[HSE06] ZnTe (P42/mnm, tetragonal): calculated Eg = 2.43 eV [experimental value: ZnTe (cubic, F-43m): band gap = 2.2 eV (298 K)]
[HSE06] Sr2CaPBi (P4/mmm, tetragonal), 1.5 GPa: calculated Eg = 0.38 eV
[r2SCAN] FeLi4As2 (Immm, orthorhombic): calculated Eg = 0.00 eV
[r2SCAN] U3RuRh2Sn3 (P-6): calculated Eg = 0.00 eV
[r2SCAN] CuLuO2 (R-3m, rhombohedral), -2.4% axial strain in the [1-100] direction: calculated Eg = 2.64 eV
[HSE06] In3BP4 (Amm2, orthorhombic), at the lattice parameters of Ga3BP4: calculated Eg = 0.77 eV
[PBEsol] Cu2ThK2S4 (C2/m, monoclinic): calculated Eg = 0.96 eV [experimental value: band gap = 2.17 eV (optical measurement)]
[GW (G0W0 from r²SCAN)] YAuOTe (Cmme), on the lattice of YAuOSe: calculated Eg = 0.41 eV